## GaInLa₆ (space group P6̄m2, #187)
hybrid DFT (HSE06) results
remark: doubtful: it includes the strain energy of another functional's geometry
heat of formation: -0.35 eV per atom

## CdI2-type vanadium ditelluride, +0.5% uniaxial strain along [0001]
rev-vdW-DF2 results
net spin moment: 0.25 μB per atom

## SnZr₂ (space group P4/nmm, #129)
DFT (PBEsol) results
heat of formation: -0.54 eV per atom

## AgCdCr₄Se₈ (space group F4̄3m, #216)
optPBE-vdW results
heat of formation: -0.49 eV per atom

## bismuth selenoiodide (BiSeI) (space group P2₁/m, #11)
DFT (LDA) results
average volume per atom: 33.2 A^3/atom
lab value: BiSeI (Pnma): volume = 32.34 Å³/atom (293 K, diffraction)

## C₉H₅N (space group P1̄, #2), at 1 GPa
rVV10 results
lowest Γ-point phonon frequency excluding acoustic modes (imaginary reported as negative): 33.91 cm-1

## plutonium diselenide (PuSe₂) (space group P4/nmm, #129), +1.5% biaxial strain in the (001) plane
DFT (LDA) results
net spin moment: 1.64 μB per atom

## B₄Fe₄PdPt (space group P4/m, #83), no spin
HISS results
remark: doubtful: it includes the strain energy of another functional's geometry
energy difference E − E(FM start): 1743 meV per Fe atom

## Al₆Co₅Pt (space group Cmmm, #65)
DFT (PBEsol) results
lowest Γ-point phonon frequency excluding acoustic modes (imaginary reported as negative): 120.3 cm-1

## Au₂GaSe₃ (space group Cc, #9), on the lattice of Au2GaTe3
DFT (PBEsol) results
mean nearest-neighbour (NN) spacing: 2.503 Å
average nearest-neighbor distance at the 4-coordinate Se site: 2.718 Å

## Al₆MgSc (space group P4/mmm, #123)
PET-OMat-S (machine-learned potential) results
elastic stiffness coefficient c44: 51.62 GPa
Poisson's ratio ν_H in the Hill approximation: 0.284
polycrystalline P-wave velocity: 7.217 km s⁻¹
polycrystalline transverse sound velocity: 3.967 km s⁻¹
Debye temperature from elastic constants: 507.0 K

## Cs₂MgP₂Pb (space group P4̄m2, #115)
PET-OMat-S (machine-learned potential) results
lowest Γ-point phonon frequency excluding acoustic modes (imaginary reported as negative): 41.46 cm-1

## SnPbGe2 (space group Pmc21)
DFT (PBEsol) results
electronic density of states near the Fermi level (within about 0.2 eV): 0.100 states/eV per atom

## zirconium dialuminide (ZrAl₂) (space group P6₂22, #180)
rev-vdW-DF2 results
average volume per atom: 19.2 A^3/atom

## D019 InTi₃, +0.5% biaxial strain in the (0001) plane
SOGGA11 results
electronic density of states near the Fermi level (within about 0.2 eV): 1.067 states/eV per atom
strain-induced change in total energy: 0.172 meV atom⁻¹
half-trace of the in-plane stress tensor (compression negative): 0.941 GPa

## Ti (space group R-3m), +0.8% uniaxial strain along [1-100]
DFT (PBEsol) results
computed bandgap energy: 0.00 eV
lab value: unstrained Ti (P63/mmc): band gap = 0 eV (a metal, no gap)

## mercuric oxide (HgO) (space group P3₂21, #154), +1.5% biaxial strain in the (10-10) plane
PBEsol+D3 results
remark: doubtful
hole effective mass (harmonic mean over directions): 1.877 m0

## MnSb₂Ti (space group P3̄m1, #164), spins 120° spiral
hybrid DFT (HSE06) results
electronic density of states near the Fermi level (within about 0.4 eV): 0.375 states/eV per atom
largest on-site spin moment: 3.900 μ_B

## CCuNO (space group Cm, #8), +1.2% uniaxial strain along [010]
r2SCAN+rVV10 results
m_e*: 1.33 m0

## Mg5AgIn (space group P4/mmm)
vdW-DF-C09 results
average volume per atom: 22.0 A^3/atom

## MgNiGaO4 (space group Imma), +1% biaxial strain in the (100) plane, other dimensions held
DFT (PBEsol) results
net spin moment: 0.14 μB per atom

## α-lead(II) oxide, -2% uniaxial strain along [100]
hybrid DFT (HSE06) results
computed bandgap energy: 1.88 eV
lab value: unstrained PbO (α, P4/nmm): band gap = 1.96 eV (direct)

## Ag₂AsCuS₄ (space group Fmm2, #42)
DFT (r2SCAN) results
energy relative to the I4̄ ordering: 31.43 meV atom⁻¹

## VMoBr6 (space group R-3)
MVS results
computed bandgap energy: 0.00 eV

## C13H11Br2N2Sb (space group Cm)
DFT (LDA) results
computed lowest direct band-gap energy E_dir: 1.992 eV

## Ba₂GeS₃ (space group C2/c, #15)
DFT (r2SCAN) results
m_e*: 0.62 m0

## β-indium monoselenide, +2% uniaxial strain along [0001]
PET-MAD-S 1.6+D3(BJ) (machine-learned potential) results
average volume per atom: 29.9 A^3/atom

## HfPdS₆Zr (space group P1, #1), -2% biaxial strain in the (010) plane
r2SCAN+D3(BJ) results
remark: doubtful
hole effective mass (harmonic mean over directions): 1.059 m0

## Al₅As₄In₂Sb₃ (space group R3m, #160)
hybrid DFT (HSE06) results
computed lowest direct band-gap energy E_dir: 0.344 eV

## Cu₂MgSi₂Zn₃ (space group P3m1, #156)
OFR2 results
electronic density of states near the Fermi level (within about 0.2 eV): 0.278 states/eV per atom

## CdCu₂GeTe₄ (space group I4̄, #82), -4.5% biaxial strain in the (001) plane, other dimensions held
vdW-DF2 results
strain-induced change in total energy: 35.74 meV atom⁻¹
half-trace of the in-plane stress tensor (compression negative): -4.296 GPa

## SiSe2 (space group C2221)
rev-vdW-DF2 results
computed bandgap energy: 1.67 eV
lab value: SiSe2 (phase not stated): band gap = 2.4 eV